{"compound": "tetragonal MgSr2BaO", "space_group": "P4/mmm", "method": "SevenNet-0 (machine-learned potential)", "remark": "doubtful: the cell and its end members may not have kept one structure", "energy of mixing ΔE_mix (reference states: Ba3MgO and Sr3MgO, both in space group Pm-3m) [meV atom⁻¹]": 0.332}
{"compound": "rhombohedral ZnCd3SeTe3", "space_group": "R3m", "method": "r2SCAN+D3(BJ)", "mean atomic volume [Å3/atom]": 31.3}
{"compound": "orthorhombic TlAgTe", "space_group": "Pnma", "method": "SevenNet-l3i5 (machine-learned potential)", "mean atomic volume [Å3/atom]": 29.3, "experiment": "volume 27.63 Å³/atom (diffraction)"}
{"compound": "ScAsSe3", "space_group": "P21/m", "method": "PET-OMAD-S (machine-learned potential)", "formation energy [eV atom⁻¹]": -0.89}
{"compound": "tetragonal ZnMg2SeTe2", "space_group": "I-4m2", "method": "r²SCAN", "remark": "without LO-TO splitting", "highest phonon wavenumber at q = 0 (without LO–TO splitting) [cm^-1]": 300}
{"compound": "r-boron nitride", "system": "at 4.5 GPa", "method": "r2SCAN+rVV10", "calculated Eg (direct) [eV]": 5.430, "experiment": "BN (hexagonal (layered), P63/mmc): smallest direct gap 6.42 eV (film, 300 K, photocurrent excitation spectroscopy)"}
{"compound": "MgGa2Se2STe", "space_group": "P1", "method": "GGA-PBEsol", "static εr": 10.2}
{"compound": "Ba3SrHf2S8", "space_group": "C2", "method": "r²SCAN", "calculated band gap [eV]": 3.29}
{"compound": "tetragonal Ga3Co2Ir", "space_group": "P4/mmm", "method": "HSE", "calculated band gap [eV]": 0.00}
{"compound": "trigonal calcium metatantalate", "space_group": "P-31m", "method": "r²SCAN", "formation energy [eV atom⁻¹]": -3.27}
{"compound": "LaMo2Si2C", "space_group": "P4/mmm", "method": "GGA-PBEsol", "remark": "without LO-TO splitting", "highest phonon wavenumber at q = 0 (without LO–TO splitting) [cm^-1]": 549}
{"compound": "Pb4S3Se", "space_group": "Pmmn", "system": "on the lattice of Hg4S3Se", "method": "PET-OMat-S (machine-learned potential)", "remark": "without LO-TO splitting", "highest phonon wavenumber at q = 0 (without LO–TO splitting) [cm^-1]": 221}
{"compound": "cubic InFeMn2", "space_group": "F-43m", "method": "HSE12", "remark": "not the ground state", "N(E) within ~0.2 eV of EF [states/eV per atom]": 0.271, "electron spin polarization in an energy window around EF [%]": -34.52, "largest local spin magnetic moment μ_spin [μ_B]": 4.509}
{"compound": "hexagonal TaLiO2", "space_group": "P6_3/mmc", "method": "PET-OMAD-S (machine-learned potential)", "lowest optical-branch frequency at the BZ center (negative for an imaginary mode) [cm^-1]": 51.07}
{"compound": "SnSe2O6", "space_group": "P21/c", "system": "-1.2% biaxial strain in the (100) plane", "method": "HSE", "maximum first-shell O–neighbour separation r_max [Å]": 1.703, "(100) out-of-plane strain [%]": 0.809}
{"compound": "monoclinic Ga3PAsSb", "space_group": "Cm", "method": "r²SCAN", "lowest optical-branch frequency at the BZ center (negative for an imaginary mode) [cm^-1]": 46.65}
{"compound": "hexagonal molybdenum monophosphide", "space_group": "P-6m2", "system": "+3.6% shear strain between [11-20] and [0001]", "method": "WC", "N(E) within ~0.2 eV of EF [states/eV per atom]": 0.406, "average vF [10⁵ m/s]": 6.007}
{"compound": "Ge3S3SeTe2", "space_group": "P31m", "method": "rVV10", "mean atomic volume [Å3/atom]": 24.2}
{"compound": "cubic TcRbF6", "space_group": "Fm-3m", "method": "GGA-PBEsol", "bulk modulus K [GPa]": 13}
{"compound": "Ta2HfSi2C5", "space_group": "P3m1", "method": "rVV10", "mean atomic volume [Å3/atom]": 13.4}
{"compound": "trigonal Sn2GeS2Se4", "space_group": "P3m1", "method": "rVV10", "bulk modulus K [GPa]": 35}
{"compound": "tetragonal GaInNa2Te4", "space_group": "I-42m", "method": "HSE", "me* [m0]": 0.17}
{"compound": "orthorhombic Al2GaB2Sb5", "space_group": "Imm2", "method": "PET-OMAD-S (machine-learned potential)", "formation energy [eV atom⁻¹]": 0.19}
{"compound": "monoclinic Ir10CrTa", "space_group": "C2/m", "method": "HSE", "N(E) within ~0.4 eV of EF [states/eV per atom]": 0.538, "electron spin polarization in an energy window around EF [%]": 16.97, "largest local spin magnetic moment μ_spin [μ_B]": 3.003}
{"compound": "orthorhombic GaAuNi2", "space_group": "Cmmm", "method": "GGA-PBEsol", "mean atomic volume [Å3/atom]": 12.9}
{"compound": "orthorhombic AlIrMoW", "space_group": "Pmmm", "method": "r²SCAN", "mass per unit volume [g/cc]": 13.97, "average nearest-neighbor distance [Å]": 2.629, "lattice parameter along the a axis [Å]": 3.122, "b lattice parameter [Å]": 4.231, "c [Å]": 4.489, "mean bond length between the Al site and its 12 nearest neighbours [Å]": 2.816}
{"compound": "orthorhombic NbTaLi2O6", "space_group": "Amm2", "system": "+1% biaxial strain in the (001) plane", "method": "r²SCAN", "lattice parameter along the a axis [Å]": 5.702, "b lattice parameter [Å]": 6.627, "c [Å]": 7.446, "mass per unit volume [g/cc]": 4.529, "average nearest-neighbor distance [Å]": 1.895, "shortest Ta nearest-neighbour distance [Å]": 1.785}
{"compound": "TaNbCSe2", "space_group": "C2/m", "method": "r2SCAN+D3(BJ)+SOC", "remark": "doubtful: it includes the strain energy of another functional's geometry", "formation energy [eV atom⁻¹]": -0.93}
{"compound": "tetragonal Cu3Pd", "space_group": "I4/mmm", "method": "DFT-LDA", "N(E) within ~0.2 eV of EF [states/eV per atom]": 0.321, "average vF [10⁵ m/s]": 8.018}
{"compound": "Cs2SCl6", "space_group": "Fm-3m", "method": "r²SCAN", "me* [m0]": 0.69}
{"compound": "1T-tantalum(IV) selenide", "system": "-1.6% uniaxial strain along [11-20]", "method": "r2SCAN+D3(BJ)", "lowest optical-branch frequency at the BZ center (negative for an imaginary mode) [cm^-1]": 154.6}
{"compound": "Cu2Te2S", "space_group": "C2/m", "system": "+3% biaxial strain in the (001) plane", "method": "GGA-PBEsol", "mean atomic volume [Å3/atom]": 22.1}